{"formula": "TiRuSi", "sg": "Pnma", "xc": "r2SCAN+D3(BJ)-ATM", "density of states within about 0.4 eV of the Fermi energy [states/eV per atom]": 0.442}
{"formula": "tetragonal SrCoSi", "sg": "P4/nmm", "case": "neutral vacancy on the Si sublattice, calculated in a cell of 24 atoms", "xc": "HSE", "density of states within about 0.4 eV of the Fermi energy [states/eV per atom]": 0.460}
{"formula": "cubic MgScPtAu (110) surface", "sg": "F-43m", "case": "4.6-Å-thick slab", "xc": "r²SCAN", "remark": "doubtful", "density of states within about 0.2 eV of the Fermi energy [states/eV per atom]": 0.629}
{"formula": "Li3IrO4", "sg": "P-1", "case": "neutral O vacancy (next to 1 Ir and 5 Li), 32-atom cell", "xc": "r²SCAN", "remark": "doubtful", "total spin magnetic moment of the cell [μ_B]": 0.334, "maximum local spin moment [μ_B]": 0.863}
{"formula": "La2PtGa", "sg": "P21/m", "case": "(010) surface, 6.5 Å film", "xc": "r²SCAN", "surface energy γ [J m-2]": 0.97}
{"formula": "tetragonal Co3CuAl2 (110) surface", "sg": "P4mm", "case": "3.9-Å-thick slab", "xc": "HSE", "density of states within about 0.2 eV of the Fermi energy [states/eV per atom]": 0.201, "maximum local spin moment [μ_B]": 1.927}
{"formula": "orthorhombic Au2Ag (100) surface", "sg": "Pnma", "case": "8.7-Å-thick slab", "xc": "EAM (force field)", "surface energy γ [J m-2]": 1.17}
{"formula": "monoclinic Ta7VCr2Rh2", "sg": "Cm", "xc": "HSE", "calculated bandgap [eV]": 0.00}
{"formula": "tetragonal HfNb2CN2 (110) surface", "sg": "I4mm", "case": "6.7-Å-thick slab", "xc": "HISS", "density of states within about 0.2 eV of the Fermi energy [states/eV per atom]": 0.191}
{"formula": "Cs2LiYI6", "sg": "Fm-3m", "case": "neutral Y vacancy, 40-atom cell", "xc": "r²SCAN", "remark": "doubtful: the moment doesn't fit the electron count, so bands are partly filled on this k-mesh", "total spin magnetic moment of the cell [μ_B]": 1.478, "maximum local spin moment [μ_B]": 0.134}
{"formula": "2H-TaSe2", "case": "N on the Se site, substitution level 1/16", "xc": "DFT-LDA", "remark": "doubtful: the cells may differ in a second way, such as a distortion that only some of them made, so their differences needn't come from the stated change", "density of states within about 0.4 eV of the Fermi energy [states/eV per atom]": 0.635}
{"formula": "monoclinic YNi11Si", "sg": "C2/m", "case": "neutral antisite Si on the Ni sublattice (next to 12 Ni, 1 Si and 1 Y), calculated in a cell of 26 atoms", "xc": "HSE", "density of states within about 0.4 eV of the Fermi energy [states/eV per atom]": 0.284, "spin polarization around the Fermi energy [%]": -4.84, "total spin magnetic moment of the cell [μ_B]": 13.41, "maximum local spin moment [μ_B]": 0.996}
{"formula": "Ba4Au3Zn", "sg": "Pmm2", "xc": "HSE", "cell volume per atom [Å³ per atom]": 35.4}
{"formula": "rhombohedral Mg5ZnO6", "sg": "R32", "case": "N on the O site (site 1 of 3), substitution level 1/24", "xc": "GGA-PBEsol", "total spin magnetic moment of the cell [μ_B]": 1, "maximum local spin moment [μ_B]": 0.585}
{"formula": "tetragonal NiPt3Pd8Tl4", "sg": "I4/mmm", "xc": "GGA-PBEsol", "density of states within about 0.4 eV of the Fermi energy [states/eV per atom]": 0.924, "spin polarization around the Fermi energy [%]": -6.21, "maximum local spin moment [μ_B]": 0.228, "energy relative to the composition-weighted average of PtPd2Tl and NiPd2Tl in their P4/mmm forms [meV atom⁻¹]": 3.789}
{"formula": "cubic La3Cu3Sb4", "sg": "I-43d", "case": "Sr on the La site, substitution level 1/12", "xc": "HSE", "calculated maximum gap around the Fermi energy [eV]": 0.495, "calculated gap between the highest occupied and lowest unoccupied levels [eV]": 0.000}
{"formula": "tetragonal Y2ZnAl (110) surface", "sg": "P4/mmm", "case": "10.0-Å-thick slab", "xc": "N12", "work function Φ [eV]": 3.28}
{"formula": "In5As3Sb2", "sg": "C2/m", "case": "(100) surface, 9.3 Å film", "expt.": "InAs0.6Sb0.4 (random alloy without CuPt ordering, F-43m): band gap = 0.12 eV (film, 13 K, photoluminescence)", "xc": "HISS+SOC", "calculated bandgap [eV]": 0.00}
{"formula": "tetragonal Y2Pt3CuGe4", "sg": "P-4m2", "xc": "r²SCAN", "lattice constant a [Å]": 4.206, "length of lattice vector c [Å]": 10.24}
{"formula": "InGaNAs", "sg": "Cm", "case": "(010) surface, 5.5 Å film", "xc": "HSE12s", "calculated lowest direct band-gap energy E_dir [eV]": 1.045}
{"formula": "tetragonal Nb3Ag2 (110) surface", "sg": "I4/mmm", "case": "7.1-Å-thick slab", "xc": "GGA-PBEsol", "surface energy γ [J m-2]": 1.92}
{"formula": "tetragonal TiIrCoAl", "sg": "P4mm", "xc": "GGA-PBEsol", "cell volume per atom [Å³ per atom]": 13.1}
{"formula": "TaNbRu6", "sg": "P4/mmm", "xc": "r²SCAN", "crystallographic density Dx [g cm⁻³]": 12.60, "average nearest-neighbour interatomic distance [Å]": 2.733, "mean nearest-neighbour (NN) distance of niobium for a coordination number of 12 [Å]": 2.740, "mean nearest-neighbour (NN) distance of tantalum for a coordination number of 12 [Å]": 2.735}
{"formula": "monoclinic ordered Sc0.2In0.8N (010) surface", "sg": "Cm", "case": "7.0-Å-thick slab", "xc": "HSE", "calculated lowest direct band-gap energy E_dir [eV]": 1.663}